DFT results

formula; symmetry; case; lab value; method; calculated smallest direct gap [eV]
CaFCl; P4/nmm; +0.75% biaxial strain in the (001) plane; -; PBEsol0; 7.815
Ga1 In1 O6 Sc2; R3; -; -; DFT-HSE06; 5.591
cubic PbTiO3; -; -; -; DFT-PBEsol; 1.557
Bi1 Br3; P6_322; -4.5% biaxial strain in the (0001) plane, other dimensions held; -; HSE06@PBE; 2.945
ordered CdS0.5Se0.5; P3m1; +0.5% uniaxial strain along [0001]; -; DFT (LDA); 0.584
Al2 Ge1 O7 Si1; Cm; -; -; mBJ; 5.440
Li5 Nb1 O5; C2/m; -; -; DFT-HSE06; 4.768
gamma-GaSe; R3m; -1% biaxial strain in the (0001) plane; unstrained GaSe (R3m): band gap 2.1 eV (Photoluminescence); HSE06@PBE; 1.976
rutile GeO2; -; -; band gap 4.6 eV (rutile); GW (G0W0@PBE); 4.227
Ruddlesden-Popper Sr2TiO4; -; -; -; GW (G0W0@PBE); 3.955
HfSiO4; Cmmm; -; -; DFT-PBE; 1.684
Be5ZnO6; Cm; -; -; DFT (LDA); 4.594